C2H8AsNO3 (P21): calculated and measured properties

Volume: calculated: r2SCAN+rVV10 8.85 Å³/atom | experiment: 9.12 Å³/atom (100 K, diffraction)